DFT results

In4PAs3 (Pmm2) was studied in PBEsol, where its volume equals 28 Å³ per atom. calcite-type strontium carbonate (R-3c) (+3% uniaxial strain parallel to [1-100]) was studied in PBEsol (remark: doubtful), where its hole mass (harmonic mean over directions) equals 2.445 m_e. Within PBEsol, BaSrZr2O6 (P4/mmm) is found to have a volume of 14 Å³ per atom. Within PBE, Na4AsBr (I4/mmm) (-2% biaxial strain in the (001) plane) is found to have a lattice constant a of 6.550 Å, a lattice constant c of 7.825 Å, a density of 2.442 g/cm³, a mean distance to the nearest neighbour of 3.031 Å, a shortest distance from As to its first shell of neighbours of 3.031 Å and a longest distance from As to its first shell of neighbours of 3.031 Å. Within PET-MAD-S 1.6 (machine-learned potential), RuCuAl4 (Cmmm) (remark: without LO-TO splitting) is found to have a top optical phonon of 412 cm⁻¹. Within PET-OMAD-S+D3(BJ) (machine-learned potential), Sb2SSeTe (R3m) is found to have an energy of formation of -0.2 eV per atom. TiMnSn (P321) was studied in PBE, where its volume equals 17 Å³ per atom. Within SCAN, VMoSSeTe2 (P3m1) (at 1.5 GPa) is found to have a density of states within about 0.4 eV of the Fermi level of 0.205 states/eV per atom, a spin polarisation near the Fermi level of -28.41 % and a largest spin moment on one atom of 0.981 μB. NaMn7O7F (P3m1) was studied in PBE (remark: not the ground state), where its largest spin moment on one atom equals 4.007 μB. Within PBE, a sheet of InGa5Te5Se (remark: doubtful) is found to have an ionization potential of 5.3 eV. Within PBE, CSi3 (P-4m2) is found to have a density of states at the Fermi level of 0.105 states/eV per atom. Within HSE06, Pb2Sn2S3Se (R3m) is found to have a computed smallest direct gap of 0.406 eV. MoMn3O8 (P2/m) was studied in SevenNet-l3i5 (machine-learned potential), where its volume equals 11 Å³ per atom. Ge3Si3N8 (C2) was studied in PET-OMAD-S (machine-learned potential), where its energy of formation equals -0.7 eV per atom. Within PBEsol, Ti3MoSi4 (Pmmm) (under biaxial strain of -2.25% in the (010) plane) is found to have a volume of 14 Å³ per atom. Within r2SCAN+rVV10, SnSe (tin(II) selenide) (P4/nmm) is found to have a lowest optical phonon at the zone centre (negative if imaginary) of 56.95 cm⁻¹. When GeO2 (P42/mnm) is measured, the volume is 9.26 Å³/atom (diffraction). α-cristobalite GeO2 (P41212) was studied in PBEsol (remark: doubtful), where its volume equals 15 Å³ per atom. Within LAK, a sheet of GeSSe is found to have an electron affinity of 5.4 eV. When Ni6MnO8 (Fm-3m) is measured, a = 8.32 Å (diffraction). Within PBE, murdochite-type Ni6MnO8 (remark: not the ground state) is found to have a lattice constant a of 8.394 Å, a density of 6.009 g/cm³ and a mean distance to the nearest neighbour of 2.012 Å. Within LDA, VSnSe2S2 (P3m1) (-3% uniaxial strain parallel to [1-100]) is found to have a density of states within about 0.2 eV of the Fermi level of 0.365 states/eV per atom, a spin polarisation near the Fermi level of 67.68 % and a largest spin moment on one atom of 1.222 μB. Within PBE, a nanosheet of GeS (germanium(II) sulfide) (under an in-plane biaxial strain of +2.4%) (remark: doubtful: it relaxed to a cell whose proportions differ from the given one's by over 8%) is found to have a mean electron mass of 0.34 electron masses. Within HSE06, WMoSe2Te2 (P3m1) (remark: doubtful: the k-points may have missed a band edge, or a crossing of bands) is found to have a computed band gap of 0.9 eV. CsTlTiF6 (P3m1) was studied in PBE (remark: doubtful), where its hole mass (harmonic mean over directions) equals 2.748 m_e. Within LDA, BaPbFeBiO6 (F-43m) (nonmagnetic calculation) (remark: doubtful) is found to have a density of states within about 0.4 eV of the Fermi level of 0.839 states/eV per atom. Within r²SCAN, LuNbO4 (lutetium orthoniobate) (P-4m2) is found to have a volume of 11 Å³ per atom. Within revTPSS, ScIn2GaN4 (Cm) (at 2.5 GPa) is found to have a volume of 14 Å³ per atom. Within PBE, hexagonal tungsten monocarbide (P-6m2) (under biaxial strain of -1.5% in the (0001) plane) is found to have a density of states within about 0.2 eV of the Fermi level of 0.132 states/eV per atom, an energy relative to the unstrained cell of 13.48 meV/atom and a mean in-plane stress, positive in tension of -13.87 GPa. SnGeSb2Te5 (R3m) (under biaxial strain of -1.2% in the (0001) plane) was studied in r2SCAN+rVV10, where its computed band gap equals 0.0 eV. tetragonal tin(II) oxide was studied in rev-vdW-DF2, where its elastic constant C33 equals 32.92 GPa, its elastic constant C44 equals 27.41 GPa and its Poisson's ratio (Hill average) equals 0.243. Within PET-OMat-S+D3(BJ) (machine-learned potential), PbCdI4 (P3m1) is found to have a volume of 38 Å³ per atom. In experiments on Ag (Fm-3m) at ambient pressure, the plasma energy is 9.17 eV (Drude fit to measured dielectric function). Within PBE+D3(BJ), Ag (metallic silver) (Fm-3m) (at 3 GPa) is found to have a density of states within about 0.2 eV of the Fermi level of 0.259 states/eV per atom, a mean Fermi velocity of 14.32 10⁵ m/s, a Drude plasma energy (mean over directions) of 9.306 eV and a resistivity times mean free path, ρλ (mean over directions) of 8.256 10⁻¹⁶ Ω m². Within vdW-DF-C09, Fe5Co4Pd (P4/mmm) (under biaxial strain of +2% in the (001) plane) is found to have a largest spin moment on one atom of 2.944 μB.